formula; symmetry; case; experimental value; functional; result
trigonal InAl₂N₃; P3m1; under 1.5 GPa pressure; -; PET-OMAD-S (machine-learned potential); "mean lattice thermal conductivity at 300 K 77.12 W/(m K); lattice thermal conductivity across the c axis at 300 K 96.35 W/(m K); lattice thermal conductivity along the c axis at 300 K 38.67 W/(m K); mean lattice thermal conductivity at 300 K with a single isotope of each element 77.56 W/(m K)"
monoclinic Cs₂CN₂; C2/m; -; -; SCAN+rVV10; mean electron mass 0.87 electron masses
monoclinic MgGeO₃ (magnesium metagermanate); P2₁/m; -; MgGeO3 (C2/c): volume 10.88 Å³/atom (293 K, diffraction); r²SCAN+D3(BJ); volume 12 Å³ per atom
tetragonal CaMg₂Cu₃; P4/mmm; -; -; HSE06; density of states within about 0.2 eV of the Fermi level 0.322 states/eV per atom